Simulation summary

## AlCo₄La (space group P-6m2), Zn-on-Al substitution (Zn_Al), sublattice concentration 1/6
DFT (r2SCAN) results
average DOS within approximately ±0.4 eV of the Fermi level: 0.908 states/eV per atom
spin polarization near the Fermi level: -53.26 %
total spin moment per cell: 31.24 Bohr magnetons
maximum site-projected spin moment: 1.820 Bohr magnetons

## L12 Co₃V
r2SCAN+rVV10 results
average DOS within approximately ±0.4 eV of the Fermi level: 0.801 states/eV per atom

## MoNb₅ (space group Cmmm)
AM05 results
average DOS within approximately ±0.4 eV of the Fermi level: 1.192 states/eV per atom

## Pt₃CoFe₄ (space group C2/m)
hybrid DFT (HSE06) results
average DOS within approximately ±0.4 eV of the Fermi level: 0.310 states/eV per atom
spin polarization near the Fermi level: -35.10 %
maximum site-projected spin moment: 3.554 Bohr magnetons

## V₂BaP₂ (space group I4/mmm)
DFT (LDA) results
average DOS within approximately ±0.4 eV of the Fermi level: 0.715 states/eV per atom

## Sc4ZrNi2Bi (space group Fmmm)
r2SCAN+SOC results
average DOS within approximately ±0.4 eV of the Fermi level: 0.954 states/eV per atom

## AlFeCo₂ (space group Fm-3m)
DFT (r2SCAN) results
average DOS within approximately ±0.4 eV of the Fermi level: 0.328 states/eV per atom
spin polarization near the Fermi level: 9.54 %
maximum site-projected spin moment: 2.886 Bohr magnetons
experimental value: CoFe0.5Al0.5 (Pm-3m): ordered moment = 2.68 μB (film, 10 nm, for Fe, 300 K, XMCD sum rules)

## HfCo₂Si₂ (space group I4/mmm), Sb-on-Si substitution (Sb_Si), sublattice concentration 1/10
OFR2 results
average DOS within approximately ±0.4 eV of the Fermi level: 0.577 states/eV per atom

## Al₅NbTi₄ (space group Cm), Pb-on-Al substitution (Pb_Al) (next to 6 Al, 2 Nb and 4 Ti), sublattice concentration 1/15
r2SCAN+rVV10 results
average DOS within approximately ±0.4 eV of the Fermi level: 0.685 states/eV per atom

## Zr₄C₃O (space group Cmmm), P-on-O substitution (P_O), sublattice concentration 1/4
DFT (r2SCAN) results
average DOS within approximately ±0.4 eV of the Fermi level: 0.237 states/eV per atom

## GaFe₆Ge (space group P-6m2), neutral N interstitial defect (Nᵢ), 24-atom simulation cell
hybrid DFT (HSE06) results
average DOS within approximately ±0.4 eV of the Fermi level: 0.356 states/eV per atom
spin polarization near the Fermi level: -30.66 %
total spin moment per cell: 49.13 Bohr magnetons
maximum site-projected spin moment: 2.939 Bohr magnetons

## RhTaP (space group P31m)
TM results
remark: doubtful: the average over energy may be far from the value at the Fermi level itself, and can even change the other way
average DOS within approximately ±0.4 eV of the Fermi level: 0.524 states/eV per atom

## L12 GaFe₃, Si-on-Fe substitution (Si_Fe), sublattice concentration 1/24
DFT (PBEsol) results
average DOS within approximately ±0.4 eV of the Fermi level: 0.671 states/eV per atom
spin polarization near the Fermi level: -33.97 %
total spin moment per cell: 50.14 Bohr magnetons
maximum site-projected spin moment: 2.385 Bohr magnetons

## CrInCuS₄ (space group Imma)
r2SCAN+rVV10 results
average DOS within approximately ±0.4 eV of the Fermi level: 0.512 states/eV per atom
spin polarization near the Fermi level: 46.19 %
maximum site-projected spin moment: 2.806 Bohr magnetons

## GaNiZnO₄ (space group Imma)
EV93 results
average DOS within approximately ±0.4 eV of the Fermi level: 0.222 states/eV per atom
spin polarization near the Fermi level: 94.42 %
maximum site-projected spin moment: 0.797 Bohr magnetons

## AlNi₂Nb (space group P4/mmm), Au-on-Ni substitution (Au_Ni), 12.5% Au substitution
DFT (PBEsol) results
average DOS within approximately ±0.4 eV of the Fermi level: 0.710 states/eV per atom

## W₂TaS₆ (space group Cm)
OFR2 results
average DOS within approximately ±0.4 eV of the Fermi level: 0.288 states/eV per atom

## Ni2CuAl2 (space group R3m), neutral Al vacancy (next to 6 Al, 3 Cu and 3 Ni), 35-atom cell
hybrid DFT (HSE06) results
average DOS within approximately ±0.4 eV of the Fermi level: 0.350 states/eV per atom

## Al₂AsSb (space group Cm), Sn-on-Sb substitution (Sn_Sb) (site 1 of 3), sublattice concentration 1/8
HSEsol results
average DOS within approximately ±0.4 eV of the Fermi level: 0.268 states/eV per atom

## Ag₅Pd₂ (space group C2/m), neutral Ag-site vacancy (V_Ag) (site 3 of 3), 28-atom simulation cell
hybrid DFT (HSE06) results
average DOS within approximately ±0.4 eV of the Fermi level: 0.214 states/eV per atom

## Al₅Ag₂Sr (space group Immm)
DFT (PBEsol) results
average DOS within approximately ±0.4 eV of the Fermi level: 0.297 states/eV per atom

## In₅Rh (space group Pmma)
vdW-DF2 results
average DOS within approximately ±0.4 eV of the Fermi level: 0.385 states/eV per atom

## AlB2-type titanium diboride, Cl-on-B substitution (Cl_B), sublattice concentration 1/16
hybrid DFT (HSE06) results
average DOS within approximately ±0.4 eV of the Fermi level: 0.282 states/eV per atom

## InZnLa (space group P6₃mc), Ag-on-Zn substitution (Ag_Zn), sublattice concentration 1/8
MS0 results
average DOS within approximately ±0.4 eV of the Fermi level: 0.515 states/eV per atom

## CoNi2Cu3Al6 (space group Cmmm), neutral Ni-on-Cu antisite (next to 8 Al, 3 Cu and 3 Ni), 24-atom cell
DFT (LDA) results
average DOS within approximately ±0.4 eV of the Fermi level: 0.372 states/eV per atom
total spin moment per cell: 0.002 Bohr magnetons
maximum site-projected spin moment: 0.001 Bohr magnetons
spin polarization near the Fermi level: -2.02 %

## A15 PtMo₃, Au-on-Pt substitution (Au_Pt), sublattice concentration 1/8
SCAN+rVV10 results
average DOS within approximately ±0.4 eV of the Fermi level: 0.976 states/eV per atom

## CuAu-type PtNi, Ag-on-Ni substitution (Ag_Ni), sublattice concentration 1/16
DFT (LDA) results
average DOS within approximately ±0.4 eV of the Fermi level: 1.695 states/eV per atom
spin polarization near the Fermi level: -21.11 %
total spin moment per cell: 10.88 Bohr magnetons
maximum site-projected spin moment: 0.575 Bohr magnetons

## ZnNi₂V (space group P4/mmm), neutral O interstitial defect (Oᵢ), 32-atom simulation cell
DFT (r2SCAN) results
average DOS within approximately ±0.4 eV of the Fermi level: 0.721 states/eV per atom

## Au₃Mn (space group Fmmm), neutral Mn-on-Au antisite defect (Mn_Au) (site 1 of 3), 32-atom simulation cell
hybrid DFT (HSE06) results
average DOS within approximately ±0.4 eV of the Fermi level: 0.231 states/eV per atom
spin polarization near the Fermi level: -6.81 %
total spin moment per cell: 4.199 Bohr magnetons
maximum site-projected spin moment: 4.579 Bohr magnetons

## InSc₂Mg (space group Fm-3m)
optB86b-vdW results
average DOS within approximately ±0.4 eV of the Fermi level: 0.808 states/eV per atom

## Al₂RhZr₆ (space group P-62m), Ge-on-Al substitution (Ge_Al), sublattice concentration 1/6
DFT (r2SCAN) results
average DOS within approximately ±0.4 eV of the Fermi level: 0.943 states/eV per atom

## NbCo4Cu (space group F-43m), Zn substituting for Co, 1 in 16
DFT (PBEsol) results
average DOS within approximately ±0.4 eV of the Fermi level: 1.170 states/eV per atom
spin polarization near the Fermi level: -37.13 %
maximum site-projected spin moment: 0.738 Bohr magnetons